Crystal & Symmetry & System & lab value & Functional & Remark & Result \\
\hline
CrTi$_{5}$ & No. 65 & - & - & r2SCAN & - & B$_{0}$ 105 GPa \\
Sn$_{24}$Ge$_{7}$O$_{40}$Se & No. 1 & - & - & r2SCANh & - & V/N 16.8 Å³/atom \\
AlS & P63/mmc & - & - & r2SCAN+rVV10 & - & magnetic moment 0.00 μB/atom \\
Pb$_{3}$TeSe$_{2}$ & No. 164 & (10$\bar{1}$2) surface & - & band alignment in G0W0 (on r2SCAN's bands) & about 0.5 eV less on a face of like energy & G0W0 ionization potential 5.20 eV; EA (G0W0) 4.24 eV; G0W0 valence band offset (hole barrier) from GaAs at the most stable surface -0.54 eV; limiting band-offset barrier for carriers from GaAs (G₀W₀) -0.54 eV \\
Pd$_{13}$Te$_{2}$ & No. 2 & - & - & r2SCAN & - & V/N 15.8 Å³/atom \\
In$_{31}$AgS$_{32}$ & No. 8 & - & - & r2SCAN & - & V/N 24.4 Å³/atom \\
VTi & No. 11 & - & - & r2SCAN & - & magnetic moment 0.00 μB/atom \\
PtGe2 & Pnnm & - & volume 17.39 Å³/atom (diffraction) & PBEsol & - & V/N 17.4 Å³/atom \\